Simulation summary

| formula | symmetry | system | method | unit cell dimension a [angstrom] | lattice constant b [angstrom] | cell parameter along the c axis [angstrom] | density ρ [g/cc] | nearest-neighbor distance averaged over all atoms [angstrom] | shortest Ni–neighbor distance in the first coordination shell [angstrom] | observed |
|---|---|---|---|---|---|---|---|---|---|---|
| NiCrO₄ | No. 63 | -0.5% strain applied along the [100] axis | r²SCAN | 5.442 | 8.174 | 6.121 | 4.261 | 1.713 | 1.976 | NiCrO4 (Cmcm): a = 5.482, b = 8.237, c = 6.147 Å (powder, X-ray diffraction, on the paper's own axes) |